{"compound": "Hf3NbC4", "space_group": "R-3m", "method": "the RPA on the bulk modulus (on r2SCAN's orbitals)", "bulk modulus by the RPA [GPa]": 268}
{"compound": "In3Sn", "space_group": "C2/m", "method": "the RPA on the bulk modulus (on r2SCAN's orbitals)", "bulk modulus by the RPA [GPa]": 45.3}
{"compound": "cubic KSnCl₃", "method": "the RPA on the bulk modulus (on r2SCAN's orbitals)", "bulk modulus by the RPA [GPa]": 27.4}
{"compound": "Ti₃TaC₄", "space_group": "Pm3̄m", "method": "the RPA on the bulk modulus (on r2SCAN's orbitals)", "bulk modulus by the RPA [GPa]": 286}
{"compound": "ZrCo₂Si₂", "space_group": "I4/mmm", "method": "the RPA on the bulk modulus (on r2SCAN's orbitals)", "bulk modulus by the RPA [GPa]": 186}
{"compound": "Sc₂BiAs", "space_group": "P6₃/mmc", "method": "the RPA on the bulk modulus (on r2SCAN's orbitals)", "bulk modulus by the RPA [GPa]": 77.7}
{"compound": "YPtCu", "space_group": "Cmcm", "method": "the RPA on the bulk modulus (on r2SCAN's orbitals)", "bulk modulus by the RPA [GPa]": 112}
{"compound": "MoRhP", "space_group": "Pnma", "method": "the RPA on the bulk modulus (on r2SCAN's orbitals)", "bulk modulus by the RPA [GPa]": 256}
{"compound": "Bi₂O₂Te", "space_group": "I4/mmm", "method": "the RPA on the bulk modulus (on r2SCAN's orbitals)", "bulk modulus by the RPA [GPa]": 84.2}
{"compound": "ZnTiF₆", "space_group": "Fm3̄m", "method": "the RPA on the bulk modulus (on r2SCAN's orbitals)", "bulk modulus by the RPA [GPa]": 92.9}
{"compound": "A15 Cr", "method": "the RPA on the bulk modulus (on r2SCAN's orbitals)", "bulk modulus by the RPA [GPa]": 235, "measured": "Cr (Im-3m): bulk modulus = 160 GPa (298 K)"}
{"compound": "AlSb", "method": "the RPA on the bulk modulus (on r2SCAN's orbitals)", "bulk modulus by the RPA [GPa]": 58.3, "measured": "bulk modulus = 59 GPa (zincblende)"}
{"compound": "HfZrSb", "space_group": "I4/mmm", "method": "the RPA on the bulk modulus (on r2SCAN's orbitals)", "bulk modulus by the RPA [GPa]": 123}
{"compound": "La₂NCl", "space_group": "R3̄m", "method": "the RPA on the bulk modulus (on r2SCAN's orbitals)", "bulk modulus by the RPA [GPa]": 81.4}
{"compound": "Zn4TeSe3", "space_group": "I-42m", "method": "the RPA on the bulk modulus (on r2SCAN's orbitals)", "bulk modulus by the RPA [GPa]": 61.3}
{"compound": "CdGaAlTe₄", "space_group": "I4̄", "method": "the RPA on the bulk modulus (on r2SCAN's orbitals)", "bulk modulus by the RPA [GPa]": 33.9}
{"compound": "scheelite-type ZrGeO₄", "method": "the RPA on the bulk modulus (on r2SCAN's orbitals)", "bulk modulus by the RPA [GPa]": 236, "measured": "bulk modulus = 238 GPa (high-pressure angle-dispersive powder X-ray diffraction)"}
{"compound": "HfZrCN", "space_group": "R3m", "method": "the RPA on the bulk modulus (on r2SCAN's orbitals)", "bulk modulus by the RPA [GPa]": 261}
{"compound": "Sc₃RhAl₃Si₂", "space_group": "P6̄2m", "method": "the RPA on the bulk modulus (on r2SCAN's orbitals)", "bulk modulus by the RPA [GPa]": 115}
{"compound": "Sc₂TiO₅", "space_group": "Cmc2₁", "method": "the RPA on the bulk modulus (on r2SCAN's orbitals)", "bulk modulus by the RPA [GPa]": 174}
{"compound": "CaIrSn₂", "space_group": "Cmcm", "method": "the RPA on the bulk modulus (on r2SCAN's orbitals)", "bulk modulus by the RPA [GPa]": 87.3}
{"compound": "TiTaSi", "space_group": "Fmmm", "method": "the RPA on the bulk modulus (on r2SCAN's orbitals)", "bulk modulus by the RPA [GPa]": 182}
{"compound": "HfVSi", "space_group": "P4/nmm", "method": "the RPA on the bulk modulus (on r2SCAN's orbitals)", "bulk modulus by the RPA [GPa]": 168}
{"compound": "Ni2PdP", "space_group": "Cmcm", "method": "the RPA on the bulk modulus (on r2SCAN's orbitals)", "bulk modulus by the RPA [GPa]": 194}